Calculated properties

According to SG4, RbCaSbI6 (P312) ((0001) biaxial strain, ε = +1.5%) has a softest optical mode frequency at q = 0 (negative if unstable) of 13.94 cm-1.

At the PET-OMat-S (machine-learned potential) level, Ti4Bi2Sb5As (Amm2) shows a volume per atom of 22.1 Å³ per atom.

At the r2SCAN level, Y2PtCu (Amm2) shows a N(E) within ~0.2 eV of E_F of 0.593 states/eV per atom and a Fermi-surface average of v_F of 4.350 10⁵ m/s.

According to PET-OMat-S (machine-learned potential), HfTi3Zn2 (P4mm) has a volume per atom of 17.2 Å³ per atom.

At the r²SCAN+D3(BJ) level, Au2SrSnCl6 (R-3) shows a volume per atom of 28.3 Å³ per atom.

At the vdW-DF3-opt2 level, Sn7Ge (I-42m) shows a N(E) within ~0.4 eV of E_F of 0.510 states/eV per atom and a mixing energy relative to Sn and Ge in the I41/amd structure of 10.05 meV per atom.

At the PET-MAD-S 1.6 (machine-learned potential) level, Hf2TiZr6Ag3 (Cmmm) shows a v_t (polycrystal) of 1.950 km s⁻¹ and a Debye temperature from elastic constants of 235.6 K.

According to HISS, GaAl3As3Sb (Amm2) has a m_e* of 0.12 m_e.

According to r2SCAN, NbSbP2O10 (P4mm) ((001) biaxial strain, ε = -1.6%) has a strain component in the direction normal to (001) of 0.851 %.

According to r2SCAN, In2B2PAs3 (Cm) has an average distance d_avg from In to the 4 nearest atoms of 2.551 Å.

At the HISS level, CsScS2 (P63/mmc) (uniaxial ε_[1-100] = -4.5%, ε_⊥ = 0) shows a softest optical mode frequency at q = 0 (negative if unstable) of 51.34 cm-1.

Experimentally, unstrained Mn2As (P4/nmm) has an ordered moment of 3.5 μB (for Mn, neutron powder diffraction). According to PBEsol, Mn2As (P4/nmm) (uniaxial strain ∥ [100]: +2%) has a N(E) within ~0.2 eV of E_F of 0.603 states/eV per atom, a spin polarisation near the Fermi level of -27.83 %, a largest local magnetic moment (spin contribution) of 2.888 μ_B, a strain energy of 0.916 meV per atom and a tension-positive uniaxial stress of 1.169 GPa.

Experiment gives Al4C3 (R-3m) a band gap of 2.3 eV (single crystal, optical absorption). According to r2SCAN, rhombohedral Al4C3 (R-3m) has a calculated band gap of 1.71 eV.

At the SevenNet-l3i5 (machine-learned potential) level, Fe2Si (P-3m1) (remark: without LO-TO splitting) shows a highest-frequency Γ mode without LO–TO splitting of 351 cm-1.

According to rMS-RPBEl, monoclinic WP2 has a N(E) within ~0.2 eV of E_F of 0.267 states/eV per atom.

According to PET-OMat-S (machine-learned potential), SiSn (Imm2) (external pressure of 4 GPa) has a volume per atom of 27.4 Å³ per atom.

In experiments on CuAlCl4 (P-42c), the optical gap is 4.39 eV (powder, diffuse reflectance). At the DSH level, CuAlCl4 (I-4) shows a calculated minimum direct band gap of 7.415 eV.

At the PBEsol level, AlVO4 (F-43m) shows a calculated minimum direct band gap of 3.565 eV.

At the optB86b-vdW level, Y4NiCu3 (P4/mmm) shows a calculated band gap of 0.00 eV.

At the PBEsol level, MgSc2HfN4 (P2/m) shows a N(E) within ~0.2 eV of E_F of 0.042 states/eV per atom, a G_Hill of 160.5 GPa, an aggregate Young's modulus Y (VRH) of 383.8 GPa, a Poisson's ratio ν_H in the Hill approximation of 0.196, a longitudinal sound velocity v_l (polycrystalline) of 8.058 km s⁻¹ and a v_t (polycrystal) of 4.955 km s⁻¹.

According to r2SCAN, LuInSi2O7 (C2) has a low-frequency dielectric constant of 8.5.

Experiment gives SiO2 (P3221) at ambient pressure a volume of 12.56 Å³/atom (298 K, diffraction). At the PBEsol level, SiO2 (R32) (external pressure of 5 GPa) shows a volume per atom of 14.7 Å³ per atom.

At the rev-vdW-DF2 level, Sn3PtS3Se5 (P3m1) (remark: doubtful: it includes the strain energy of another functional's geometry) shows a formation energy of -0.38 eV per atom.

At the HSE06 level, AuCd (P4/mmm) (remark: doubtful: it relaxed to a cell whose proportions differ from the given one's by over 8%) shows a calculated band gap of 0.00 eV.

According to HSE06+BSE, CaV2O6 (C2/m) (uniaxial strain ∥ [001]: +0.5%) has a binding energy E_b of the lowest-energy direct exciton of 1.808 eV, a photon energy of the first optically allowed exciton resonance of 2.708 eV and a refractive index at 589 nm including excitonic effects of 2.131.

According to PET-OMat-S (machine-learned potential), In2HgTe2 (P21/m) (remark: without LO-TO splitting) has a highest-frequency Γ mode without LO–TO splitting of 118 cm-1.

In the lab, MnAl (τ, P4/mmm) shows an ordered moment of 1.94 μB (for Mn). At the mBEEF level, MnAl (P4/mmm) shows a N(E) within ~0.2 eV of E_F of 0.515 states/eV per atom, a Fermi-surface average of v_F of 5.195 10⁵ m/s, a spin polarisation near the Fermi level of -46.52 % and a largest local magnetic moment (spin contribution) of 3.389 μ_B.

At the HSE06 level, Sr2Bi2O7 (Imma) (+1% biaxial strain in the (010) plane) (remark: without LO-TO splitting) shows a highest-frequency Γ mode without LO–TO splitting of 699 cm-1.

At the PBEsol level, Hg4S3Se (Cm) (remark: without LO-TO splitting) shows a highest-frequency Γ mode without LO–TO splitting of 275 cm-1.

According to vdW-DF3-opt2, MgSc2Ru (P4/mmm) has a calculated band gap of 0.00 eV.

At the r2SCAN level, Sc6SiGeC2 (Fm-3m) ((001) biaxial strain, ε = -0.8%) shows a ρ_calc of 3.831 g/cm³, a mean nearest-neighbour (NN) spacing of 2.381 Å, a shortest Si–X distance (X in the first shell) of 3.104 Å, a d_max from Si to its first coordination shell of 3.120 Å and a strain component in the direction normal to (001) of 0.229 %.

According to PBEsol, L12 PtPd3 (Pm-3m) has a total EPC strength λ of 0.374 and an electronic MFP λ_e (T = 300 K) of 6.867 nm.